Within DFT-PBEsol, cubic N1 Sc1 Ti3 [Pm-3m] (at a pressure of 1.5 GPa) is found to have a lattice constant a of 4.184 Å, a ρ of 4.592 g/cc, an average nearest-neighbour interatomic distance of 2.265 Å and an average distance from the Sc site to its 12 nearest neighbors of 2.959 Å.

Within PBE+U, monoclinic Co3 Cs2 O4 [C2/c] is found to have a lattice constant a of 15.84 Å, a lattice parameter b of 6.821 Å, a unit-cell edge length c of 5.861 Å and an interaxial angle β in the conventional cell of 101.0 degrees.

rhombohedral Hf3 N5 Zr2 [R-3m] ((0001) biaxial strain, ε = -2.25%) was studied in DFT-PBEsol, where its lattice constant a equals 3.120 Å, its unit-cell edge length c equals 39.97 Å, its ρ equals 11.65 g/cc, its average nearest-neighbour interatomic distance equals 2.222 Å, its shortest Zr nearest-neighbour distance equals 2.275 Å and its longest Zr–neighbour distance in the first coordination sphere equals 2.279 Å.

GeSi3O8 [C2] (at 12 GPa) was studied in DFT-PBEsol, where its lattice constant a equals 6.446 Å, its lattice parameter b equals 6.397 Å, its unit-cell edge length c equals 6.156 Å, its ρ equals 3.728 g/cc, its average nearest-neighbour interatomic distance equals 1.625 Å and its shortest Si nearest-neighbour distance equals 1.611 Å.

Within DFT-PBEsol, monoclinic Ag1 Al1 Na4 Sn2 [C2/m] is found to have a lattice constant a of 7.841 Å, a lattice parameter b of 9.545 Å, a unit-cell edge length c of 5.554 Å, a ρ of 3.712 g/cc, an average nearest-neighbour interatomic distance of 2.961 Å and an interaxial angle β in the conventional cell of 92.18 degrees.

Within PBE+D3(BJ), trigonal In4 S1 Se1 Te2 [P3m1] (+1% strain applied along the [11-20] axis) is found to have a lattice constant a of 4.149 Å, a unit-cell edge length c of 16.65 Å, a ρ of 5.490 g/cc, an average nearest-neighbour interatomic distance of 2.715 Å, a shortest Te nearest-neighbour distance of 2.811 Å and a longest Te–neighbour distance in the first coordination sphere of 2.817 Å.

Within DFT-PBEsol, PdNiIn3 [P3m1] is found to have a lattice constant a of 4.439 Å, a unit-cell edge length c of 5.426 Å, a ρ of 9.138 g/cc, an average nearest-neighbour interatomic distance of 2.680 Å, a shortest Ni nearest-neighbour distance of 2.644 Å and a longest Ni–neighbour distance in the first coordination sphere of 3.010 Å.

Within rev-vdW-DF2, rhombohedral Ga2 Ge1 Te4 [R-3m] ((0001) biaxial strain, ε = +2.4%) is found to have a lattice constant a of 4.190 Å, a unit-cell edge length c of 37.70 Å, a ρ of 6.279 g/cc, an average nearest-neighbour interatomic distance of 2.847 Å, a shortest Ge nearest-neighbour distance of 2.937 Å and a longest Ge–neighbour distance in the first coordination sphere of 2.937 Å.

Within PBE+D3(BJ), rhombohedral Bi1 S1 Sb1 Te2 [R3m] ((0001) biaxial strain, ε = -2.4%) is found to have a lattice constant a of 4.096 Å, a unit-cell edge length c of 29.68 Å, a ρ of 7.138 g/cc, an average nearest-neighbour interatomic distance of 2.905 Å, a shortest Bi nearest-neighbour distance of 3.008 Å and a longest Bi–neighbour distance in the first coordination sphere of 3.264 Å.

orthorhombic Al5 In1 Sb6 [C222] was studied in DFT-PBEsol, where its lattice constant a equals 6.225 Å, its lattice parameter b equals 18.66 Å, its unit-cell edge length c equals 6.225 Å, its ρ equals 4.502 g/cc, its average nearest-neighbour interatomic distance equals 2.682 Å and its shortest Al nearest-neighbour distance equals 2.668 Å.

Within DFT-PBEsol, C5SnN8 [I-4] (at 6 GPa) is found to have a lattice constant a of 6.500 Å, a unit-cell edge length c of 5.539 Å, a ρ of 4.128 g/cc, an average nearest-neighbour interatomic distance of 1.383 Å, a shortest Sn nearest-neighbour distance of 2.027 Å and a longest Sn–neighbour distance in the first coordination sphere of 2.027 Å.

rhombohedral F3 In1 Mn1 [R3m] was studied in DFT-PBEsol, where its lattice constant a equals 6.018 Å, its unit-cell edge length c equals 7.280 Å, its ρ equals 4.947 g/cc and its average nearest-neighbour interatomic distance equals 2.197 Å.

hexagonal Ga1 In1 N2 [P63mc] (at a pressure of 8 GPa) was studied in DFT-PBEsol, where its lattice constant a equals 3.239 Å, its unit-cell edge length c equals 10.53 Å, its ρ equals 7.380 g/cc, its average nearest-neighbour interatomic distance equals 1.953 Å, its shortest Ga nearest-neighbour distance equals 1.857 Å and its longest Ga–neighbour distance in the first coordination sphere equals 2.019 Å.

trigonal Ge2 Sb1 Sc1 Te5 [P3m1] was studied in rev-vdW-DF2, where its lattice constant a equals 4.215 Å, its unit-cell edge length c equals 17.05 Å, its ρ equals 6.013 g/cc and its average nearest-neighbour interatomic distance equals 2.932 Å.

trigonal Se8 Ta1 Ti3 [P-3m1] ((0001) biaxial strain, ε = +1.2%) was studied in PBE+D3(BJ), where its lattice constant a equals 3.514 Å, its unit-cell edge length c equals 23.55 Å, its ρ equals 6.303 g/cc, its average nearest-neighbour interatomic distance equals 2.562 Å, its shortest Ta nearest-neighbour distance equals 2.608 Å and its longest Ta–neighbour distance in the first coordination sphere equals 2.608 Å.

Within DFT (r2SCAN), monoclinic Ge2 Si1 Sn1 [Pm] ((100) biaxial strain, ε = +0.75%) is found to have a lattice constant a of 7.120 Å, a lattice parameter b of 4.153 Å, a unit-cell edge length c of 10.19 Å, a ρ of 4.830 g/cc, an average nearest-neighbour interatomic distance of 2.466 Å and a shortest Sn nearest-neighbour distance of 2.576 Å.

monoclinic As1 Li1 Se2 [C2/m] (initial symmetry C2/m) was studied in DFT-PBEsol, where its lattice constant a equals 7.697 Å, its lattice parameter b equals 7.680 Å, its unit-cell edge length c equals 5.567 Å, its ρ equals 4.848 g/cc, its average nearest-neighbour interatomic distance equals 2.493 Å and its interaxial angle β in the conventional cell equals 93.23 degrees.

orthorhombic Al1 Li1 Nb2 O6 [Pmm2] was studied in DFT (r2SCAN), where its lattice constant a equals 2.978 Å, its lattice parameter b equals 9.635 Å, its unit-cell edge length c equals 4.019 Å, its ρ equals 4.546 g/cc, its average nearest-neighbour interatomic distance equals 1.848 Å and its shortest Li nearest-neighbour distance equals 2.152 Å.

ScGaN2 [P3m1] (+1% biaxial strain in the (11-20) plane) was studied in DFT-PBE, where its lattice constant a equals 3.410 Å, its unit-cell edge length c equals 5.366 Å, its ρ equals 4.427 g/cc, its average nearest-neighbour interatomic distance equals 2.013 Å, its shortest N nearest-neighbour distance equals 1.975 Å and its longest N–neighbour distance in the first coordination sphere equals 2.163 Å.

Within DFT-PBEsol, trigonal O9 Sr3 Ti2 Zr1 [P-3m1] ((11-20) biaxial strain, ε = +0.75%) is found to have a lattice constant a of 5.638 Å, a unit-cell edge length c of 6.949 Å, a ρ of 5.187 g/cc, an average nearest-neighbour interatomic distance of 2.121 Å, a shortest Sr nearest-neighbour distance of 2.757 Å and a longest Sr–neighbour distance in the first coordination sphere of 2.934 Å.

Within DFT-PBEsol, orthorhombic Ge1 O6 Si2 [C222] ((100) biaxial strain, ε = +1%) is found to have a lattice constant a of 5.093 Å, a lattice parameter b of 9.135 Å, a unit-cell edge length c of 5.724 Å, a ρ of 2.804 g/cc, an average nearest-neighbour interatomic distance of 1.633 Å and a shortest Ge nearest-neighbour distance of 1.737 Å.

Within DFT-PBE, tetragonal Nb1 W2 [I4/mmm] is found to have a lattice constant a of 3.215 Å, a unit-cell edge length c of 9.693 Å, a ρ of 15.27 g/cc, an average nearest-neighbour interatomic distance of 2.770 Å, a shortest W nearest-neighbour distance of 2.751 Å and a longest W–neighbour distance in the first coordination sphere of 2.808 Å.

Within DFT (r2SCAN), sylvanite (AuAgTe4) (+0.75% strain applied along the [010] axis) is found to have a lattice constant a of 8.989 Å, a lattice parameter b of 4.652 Å, a unit-cell edge length c of 10.22 Å, a ρ of 7.630 g/cc, an average nearest-neighbour interatomic distance of 2.711 Å and a shortest Te nearest-neighbour distance of 2.686 Å. In the lab, AuAgTe4 (P2/c) shows b = 4.478 Å (X-ray structure refinement, on the paper's own axes). In the lab, unstrained AuAgTe4 (sylvanite, P2/c) shows a density of 8.16 g/cm³ (from specific gravity).

arsenolite (As2O3) [Fd-3m] was studied in r²SCAN+D3(BJ), where its lattice constant a equals 10.91 Å, its ρ equals 4.047 g/cc and its average nearest-neighbour interatomic distance equals 1.805 Å. Experimentally, it has a = 11.075 Å (arsenolite) and a density of 3.865 g/cm³ (arsenolite (cubic), 298 K).

Within DFT-PBEsol, tetragonal Ba2 Hf1 O6 Zr1 [P4/mmm] is found to have a lattice constant a of 4.164 Å, a unit-cell edge length c of 8.330 Å, a ρ of 7.363 g/cc, an average nearest-neighbour interatomic distance of 2.249 Å, a shortest Ba nearest-neighbour distance of 2.938 Å and a longest Ba–neighbour distance in the first coordination sphere of 2.951 Å.

Within DFT-PBEsol, orthorhombic ZnSiN2 [Pna21] (-2% uniaxial strain along [001]) is found to have a lattice constant a of 5.265 Å, a lattice parameter b of 6.276 Å, a unit-cell edge length c of 4.932 Å, a ρ of 4.951 g/cc, an average nearest-neighbour interatomic distance of 1.813 Å and a shortest Zn nearest-neighbour distance of 2.013 Å. Experimentally, ZnSiN2 (Pna21) has a = 5.246, b = 6.28, c = 5.022 Å (powder XRD, on the paper's own axes).

triclinic Sb4 Se3 Te3 [P-1] ((001) biaxial strain, ε = -1%) was studied in r²SCAN+D3(BJ), where its lattice constant a equals 4.114 Å, its lattice parameter b equals 7.053 Å, its unit-cell edge length c equals 10.40 Å, its ρ equals 6.206 g/cc, its average nearest-neighbour interatomic distance equals 2.856 Å and its shortest Se nearest-neighbour distance equals 2.742 Å.

TaSbO5 [I4mm] was studied in DFT-PBE, where its lattice constant a equals 5.323 Å, its unit-cell edge length c equals 9.296 Å, its ρ equals 4.825 g/cc, its average nearest-neighbour interatomic distance equals 1.908 Å, its shortest O nearest-neighbour distance equals 1.869 Å and its longest O–neighbour distance in the first coordination sphere equals 1.935 Å.

Ni3B [Pnma] (+1.2% uniaxial strain along [010]) was studied in DFT (r2SCAN), where its lattice constant a equals 5.129 Å, its lattice parameter b equals 6.635 Å, its unit-cell edge length c equals 4.323 Å, its ρ equals 8.437 g/cc, its average nearest-neighbour interatomic distance equals 2.006 Å and its shortest B nearest-neighbour distance equals 2.005 Å. In the lab, Ni3B (Pnma) shows a = 5.222, b = 6.617, c = 4.392 Å (293 K, diffraction, on the paper's own axes). In the lab, unstrained Ni3B (orthorhombic, Pnma) shows a density of 8.2 g/cm³ (theoretical density from lattice).

monoclinic Ge2 Pb1 Se4 Sn1 [Pm] ((001) biaxial strain, ε = +1.5%) was studied in rVV10, where its lattice constant a equals 4.591 Å, its lattice parameter b equals 4.211 Å, its unit-cell edge length c equals 11.57 Å, its ρ equals 5.841 g/cc, its average nearest-neighbour interatomic distance equals 2.728 Å and its shortest Se nearest-neighbour distance equals 2.581 Å.

orthorhombic As3 Co2 Ni2 P1 [Pmm2] (at a pressure of 10 GPa) was studied in DFT-PBEsol, where its lattice constant a equals 3.462 Å, its lattice parameter b equals 4.842 Å, its unit-cell edge length c equals 5.956 Å, its ρ equals 8.166 g/cc, its average nearest-neighbour interatomic distance equals 2.292 Å and its shortest Ni nearest-neighbour distance equals 2.308 Å.

hexagonal GaN (-1.5% strain applied along the [0001] axis) was studied in DFT-PBEsol, where its lattice constant a equals 3.192 Å, its unit-cell edge length c equals 5.108 Å, its ρ equals 6.168 g/cc, its average nearest-neighbour interatomic distance equals 1.940 Å, its shortest Ga nearest-neighbour distance equals 1.940 Å and its longest Ga–neighbour distance in the first coordination sphere equals 1.943 Å. In the lab, unstrained GaN (P63mc) shows a density of 6.1 g/cm³ (298 K). In the lab, unstrained GaN (hexagonal, P63mc) shows a = 3.18, c = 5.166 Å.